{"compound": "ScHfPd4Si2", "space_group": "Amm2", "method": "r2SCAN", "density [g/cm³]": 9.247, "mean distance to the nearest neighbour [Å]": 2.525, "lattice constant a [Å]": 6.976, "lattice constant b [Å]": 3.740, "lattice constant c [Å]": 9.710, "mean distance from the Pd site to its 3 nearest neighbours [Å]": 2.475}
{"compound": "cubic Pt2CuZn", "space_group": "Fm-3m", "method": "LDA", "density of states within about 0.2 eV of the Fermi level [states/eV per atom]": 0.176, "mean Fermi velocity [10⁵ m/s]": 9.662}
{"compound": "GeHfO4", "space_group": "Amm2", "method": "PBEsol", "electron effective mass [m_e]": 0.70}
{"compound": "PbTi3O7", "space_group": "P21/m", "system": "-1% uniaxial strain along [100]", "method": "GFN1-xTB (tight binding)", "calculated band gap [eV]": 1.47}
{"compound": "orthorhombic La2Cd2Ge", "space_group": "Cmcm", "method": "MACE-MPA-0 (machine-learned potential)", "lowest optical phonon at the zone centre (negative if imaginary) [cm⁻¹]": 20.42}
{"compound": "C4HAs5", "space_group": "P21/c", "method": "r2SCAN+D3(BJ)", "density [g/cm³]": 4.344, "mean distance to the nearest neighbour [Å]": 1.652, "lattice constant a [Å]": 7.005, "lattice constant b [Å]": 10.10, "lattice constant c [Å]": 9.162, "β of the conventional cell [°]": 92.39}
{"compound": "Y3Pd2In3", "space_group": "P-62m", "system": "-0.8% biaxial strain in the (0001) plane", "method": "r2SCAN", "volume [Å³/atom]": 23.2}
{"compound": "Nb2CoIrNi8", "space_group": "P-4m2", "method": "PBEsol", "volume [Å³/atom]": 11.7}
{"compound": "tetragonal Mo8Co", "space_group": "I4/mmm", "method": "optB88-vdW", "remark": "doubtful: it includes the strain energy of another functional's geometry", "formation energy [eV/atom]": 0.09}
{"compound": "TiCu2Al", "space_group": "P4/mmm", "method": "r2SCAN", "remark": "without LO-TO splitting", "highest zone-center phonon [cm-1]": 293}
{"compound": "Au2CuIn", "space_group": "P4/mmm", "method": "HSE06", "density of states within about 0.2 eV of the Fermi level [states/eV per atom]": 0.229, "mean Fermi velocity [10⁵ m/s]": 13.60}
{"compound": "wurtzite zinc telluride", "system": "-1% [11-20] uniaxial strain", "method": "HSE12s", "calculated band gap [eV]": 2.29, "observed": "ZnTe (P63mc): band gap 2.3 eV (nanostructure, micro-photoluminescence of single nanowires at room temperature)"}
{"compound": "monoclinic KNaPuCl6", "space_group": "Cm", "system": "+1% isotropic strain within the (001) plane", "method": "r2SCAN", "calculated band gap [eV]": 0.88}
{"compound": "monoclinic LaAu2ScO4", "space_group": "C2/m", "method": "SevenNet-l3i5 (machine-learned potential)", "formation energy [eV/atom]": -2.17}
{"compound": "Ca5Au4Mg", "space_group": "P4/mmm", "system": "+2.4% uniaxial strain along [001]", "method": "SevenNet-0 (machine-learned potential)", "energy relative to the unstrained cell [meV/atom]": 1.112, "uniaxial stress, positive in tension [GPa]": 0.598}
{"compound": "trigonal VPt2Te6", "space_group": "P-3m1", "method": "r2SCAN+D3(BJ)", "density of states within about 0.2 eV of the Fermi level [states/eV per atom]": 0.469, "spin polarisation near the Fermi level [%]": 58.14, "largest spin moment on one atom [μB]": 2.068}
{"compound": "C10F8", "space_group": "P21/c", "system": "at 1.5 GPa", "method": "r2SCAN+D3(BJ)", "lowest optical phonon at the zone centre (negative if imaginary) [cm⁻¹]": 43.87}
{"compound": "Pb2Sn2STe3", "space_group": "Pmmm", "method": "PET-OMAD-S (machine-learned potential)", "volume [Å³/atom]": 30.5}
{"compound": "RbKCu4Cl4I2", "space_group": "Pm", "system": "+4.5% biaxial strain in the (100) plane", "method": "HSE06", "lattice constant a [Å]": 7.054, "lattice constant b [Å]": 5.699, "lattice constant c [Å]": 9.443, "density [g/cm³]": 3.687, "mean distance to the nearest neighbour [Å]": 2.564, "shortest distance from Cu to its first shell of neighbours [Å]": 2.381}
{"compound": "rhombohedral MnNbO3", "space_group": "R-3c", "system": "spin-restricted", "method": "HSE06", "calculated band gap [eV]": 0.00}
{"compound": "rhombohedral sodium azide", "method": "evGW0@r2SCAN", "calculated band gap [eV]": 7.89}
{"compound": "tetragonal HfCuSiP", "space_group": "P4/nmm", "method": "MACE-MPA-0 (machine-learned potential)", "formation energy [eV/atom]": -0.65}
{"compound": "purple plague (AuAl2)", "system": "+2% [110] uniaxial strain", "method": "HSE06", "density of states within about 0.2 eV of the Fermi level [states/eV per atom]": 0.258, "mean Fermi velocity [10⁵ m/s]": 12.68}
{"compound": "monoclinic ZrNbS4", "space_group": "P2/m", "method": "rVV10", "formation energy [eV/atom]": -1.38}